Calculations on TaNbAsP (No. 25) with HSE12s yield a theoretical electronic band gap of 0.00 eV.

Calculations on ordered InP0.8Sb0.2 (No. 82) (on the lattice of In5As4Sb) with HSE06 yield a theoretical electronic band gap of 0.57 eV.

With OFR2, we obtain for YAgSn intermetallic (No. 216) a theoretical electronic band gap of 0.00 eV.

Calculations on the strontium telluride Sr4Te3 (No. 166) (+1% uniaxial strain along [11-20]) with r²SCAN yield a theoretical electronic band gap of 0.00 eV.

With HISS, we obtain for AuSnSb2 (Cmmm) a theoretical electronic band gap of 0.00 eV.

With r2SCAN0, we obtain for wurtzite HgTe (remark: doubtful: the k-mesh, or the interpolation on it, may be too coarse) a theoretical electronic band gap of 0.85 eV. As measured, HgTe (zincblende, F-43m) has a band gap of 0.0 eV (298 K, zero-gap, direct).

With GGA-PBEsol, we obtain for ZrPd5 intermetallic (No. 65) a theoretical electronic band gap of 0.00 eV.

With HSE06+D3(BJ), we obtain for NbS2F2 (No. 2) (at 2 GPa) a theoretical electronic band gap of 2.61 eV.

With r2SCAN+D3(BJ), we obtain for the hafnium selenide HfSe3 (No. 11) a theoretical electronic band gap of 0.53 eV. When HfSe3 (P21/m) is measured, the optical gap is 1.02 eV (ZrSe3 type, diffuse reflectance spectroscopy).

With HSE06, we obtain for 3R-ScCuO2 (+1.5% biaxial strain in the (11-20) plane) a theoretical electronic band gap of 3.61 eV. When unstrained ScCuO2 (3-layer polytype, R-3m) is measured, the optical gap is 3.88 eV (powder, UV-vis absorption spectra).

With HSE12s, we obtain for V2Cu3Ir3 intermetallic (No. 187) a theoretical electronic band gap of 0.00 eV.

With DD-RSH-CAM, we obtain for CaSnP2O8 (No. 12) a theoretical electronic band gap of 8.12 eV.

With r²SCAN, we obtain for IrAg2Cu3 intermetallic (No. 10) a theoretical electronic band gap of 0.00 eV.

Calculations on AgCd2InSe2S2 (Fmm2) (on the lattice of NaCd2InSe2S2) with LDA+SOC (remark: doubtful: the gap is so narrow that the bands may be crossed or inverted) yield a theoretical electronic band gap of 0.08 eV.

Calculations on the calcium hafnium zirconium oxide Ca3Hf2ZrO9 (No. 65) with rVV10 yield a theoretical electronic band gap of 3.59 eV.

Calculations on ZnSiAs2 (No. 160) (at 3 GPa) with r²SCAN yield a theoretical electronic band gap of 0.00 eV. Measurements on ZnSiAs2 (chalcopyrite, I-42d) at ambient pressure find a band gap of 1.7 eV (298 K).

With evGW@r2SCAN, we obtain for KNaCa2Cl2Br4 (Amm2) a theoretical electronic band gap of 7.92 eV.

With PBEsol+DMFT, we obtain for Nb6AlBi intermetallic (No. 200) a theoretical electronic band gap of 0.00 eV.

With HSE06, we obtain for the rhodium cadmium antimonide Rh3Cd2Sb (No. 164) a theoretical electronic band gap of 0.00 eV.

With DD-r2SCANH, we obtain for zinc-blende Si0.5Ge0.5 (No. 216) (+1.5% uniaxial strain along [110]) a theoretical electronic band gap of 0.96 eV. Experiment gives Si0.5Ge0.5 (alloy, amorphous) an optical gap of 1.43 eV (film, hydrogenated a-Si,Ge:H, about 50 at.% Ge, magnetron sputtered, Tauc plot).

Calculations on the vanadium niobium nitride VNb5N6 (No. 189) with r²SCAN yield a theoretical electronic band gap of 0.00 eV.

With HSE06, we obtain for the strontium thallium gallium phosphide Sr2TlGa3P4 (No. 8) a theoretical electronic band gap of 0.58 eV.

Calculations on MnRh2Al3 intermetallic (No. 123) (+1% biaxial strain in the (110) plane) with PBEsol+DMFT yield a theoretical electronic band gap of 0.00 eV.

With LC-ωPBE, we obtain for AgInGeTe3S (No. 1) a theoretical electronic band gap of 5.68 eV.